Calculated properties

| compound | symmetry | theory | remark | result | measured |
|---|---|---|---|---|---|
| Ca9Mn7Tc16O48 | R3 | DFT (r2SCAN) | - | theoretical energy band gap 1.3 eV | - |
| Ba₃Fe₄O₉ | Cm | r2SCAN+U | - | largest local moment 3.67 Bohr magnetons; μ_0M_s 0.00 T; FM stabilisation energy against the most favourable competing order -250 meV per magnetic atom | - |
| RbSmSe₂ | R3̄m | hybrid DFT (HSE06) | 4f levels left out | theoretical direct band gap 3.32 eV | - |
| Co₁₉O₂₀ | P1̄ | r2SCAN+U | - | ρ 6.27 g cm⁻³ | - |
| D019 Mg₀.₂₅Cd₀.₇₅ | - | DFT (r2SCAN) | - | cell volume per atom 21 A^3/atom | volume 21.22 Å³/atom (diffraction) |
| Ti5SnS4 | R-3m | DFT (PBE) | - | E_form -1.2 eV atom⁻¹ | - |
| Tl2HgTiSe4 | Fddd | r2SCAN+rVV10 | - | magnetization M 0.0 Bohr magnetons per atom | - |
| scheelite LiErF₄ | - | DFT (r2SCAN) | - | E_form -4.1 eV atom⁻¹ | - |
| MnScAlO₄ | R3m | r2SCAN+U | - | magnetization M 0.0 Bohr magnetons per atom | - |
| Li3B13N14 | Pc | r2SCANh | - | magnetization M 0.0 Bohr magnetons per atom | - |
| LuAuO2 | R-3m | r2SCANh | - | theoretical direct band gap 3.52 eV; ρ 10.76 g cm⁻³; ΔE vs. competing phases 47 meV per atom | - |
| rutile VO2 | P42/mnm | r2SCAN+U | - | largest local moment 0.85 Bohr magnetons; μ_0M_s 0.40 T; FM stabilisation energy against the most favourable competing order 6.2 meV per magnetic atom | - |
| AgBiOI₂ | P4/nmm | r2SCAN+rVV10 | - | ρ 7.28 g cm⁻³; ΔE vs. competing phases 22 meV per atom; atomisation energy per atom 3.04 eV atom⁻¹ | - |
| K₂Ba₂Pt₃ | I2₁3 | hybrid DFT (HSE06) | - | theoretical energy band gap 1.4 eV | - |
| Mo2NH | Imma | DFT (r2SCAN) | - | ρ 9.10 g cm⁻³; ΔE vs. competing phases 66 meV per atom; atomisation energy per atom 4.81 eV atom⁻¹; DOS at the Fermi level 0.41 per eV per atom | - |
| Rb₂LiTlF₆ | Fm3̄m | hybrid DFT (HSE06) | - | theoretical energy band gap 5.5 eV | - |